Computed values

## silver aluminum telluride (space group P-4m2)
DFT (PBEsol) results
remark: without LO-TO splitting
maximum zone-center phonon frequency (no LO-TO splitting): 336 cm⁻¹

## cadmium oxide (space group R3m), +2% uniaxial strain along [0001]
r2SCAN meta-GGA results
remark: without LO-TO splitting
maximum zone-center phonon frequency (no LO-TO splitting): 467 cm⁻¹
measured: unstrained CdO (rocksalt, Fm-3m): highest zone-centre phonon = 262 cm⁻¹ (infrared measurements)